MgCd3Te4 [Pmm2]
functional: r2SCAN
volume: 35 Å³/atom

Al4SeS3H4 [No. 1]
functional: r²SCAN+D3(BJ)
volume: 19 Å³/atom

GaAs (gallium(III) arsenide) [No. 136], +2.4% biaxial strain in the (001) plane
functional: HSE06
volume: 25 Å³/atom
measured: unstrained GaAs (F-43m): volume 22.59 Å³/atom (diffraction)

Al3B2As5 [R3m]
functional: LDA
volume: 19 Å³/atom

Nb2Ru [P-3m1]
functional: LDA
volume: 16 Å³/atom

ordered Si0.5Sn0.5 [No. 8]
functional: PET-MAD-S 1.6 (machine-learned potential)
volume: 27 Å³/atom

V2CN [No. 38]
functional: r2SCAN
volume: 9 Å³/atom

InGa4P3As2 [No. 160], +1.5% uniaxial strain along [11-20]
functional: PBEsol
volume: 22 Å³/atom

Ta2NiAl3 [P63/mmc]
functional: LDA
volume: 14 Å³/atom

KNaAsH [P3m1]
functional: PET-OMAD-S (machine-learned potential)
volume: 24 Å³/atom

Ti2MoPt [No. 123]
functional: r2SCAN
volume: 16 Å³/atom

CuPS [No. 62]
functional: AM05
volume: 17 Å³/atom

Hf2MnVPt4 [Cmmm]
functional: PBEsol
remark: doubtful
volume: 16 Å³/atom

KNa2AuO2 [Pnnm]
functional: HSE06
volume: 18 Å³/atom
measured: volume 18.71 Å³/atom (diffraction)

NiPtSn2 [No. 164]
functional: r2SCAN
volume: 19 Å³/atom

Cd4Zn2Se2Te3S [No. 1]
functional: MACE-MPA-0 (machine-learned potential)
volume: 30 Å³/atom

SrCa3S4 [Cmmm]
functional: BEEF-vdW
volume: 25 Å³/atom

Sn5GeSi3C [No. 8], at 1 GPa
functional: PET-MAD-S 1.6 (machine-learned potential)
volume: 25 Å³/atom

BaZnGa [No. 44]
functional: PBEsol
volume: 25 Å³/atom

BaAuZnGa2 [I-4m2]
functional: r2SCAN
volume: 22 Å³/atom

LiFeCl4 [No. 82]
functional: r2SCAN
volume: 27 Å³/atom

BaCaNi2Ru2Ge4 [No. 21]
functional: vdW-DF3-opt1
volume: 18 Å³/atom

CoSi2 (cobalt disilicide) [No. 140]
functional: r2SCAN
volume: 12 Å³/atom
measured: CoSi2 (Fm-3m): volume 12.87 Å³/atom (diffraction)

MgCN2 (magnesium cyanamide) [No. 166]
functional: PBEsol
volume: 11 Å³/atom

MgBeSnPbP2As2 [P1]
functional: TPSS
volume: 25 Å³/atom

NaLi3Br4 [Pm-3m]
functional: PET-OMAD-S (machine-learned potential)
volume: 22 Å³/atom

Ag3Te [No. 221]
functional: r2SCAN
volume: 20 Å³/atom

Ga4NPAs2 [No. 115]
functional: SCAN
volume: 19 Å³/atom

Rb2NaP [No. 194]
functional: ωB97X
volume: 34 Å³/atom

SrAgGe3 [No. 107]
functional: PBEsol
volume: 21 Å³/atom

ordered Sn0.1Ge0.3Si0.6 [No. 119], -1% uniaxial strain along [110]
functional: LDA
volume: 21 Å³/atom

BaB2SnO6 [R-3], -0.5% biaxial strain in the (0001) plane
functional: r²SCAN+SOC
volume: 13 Å³/atom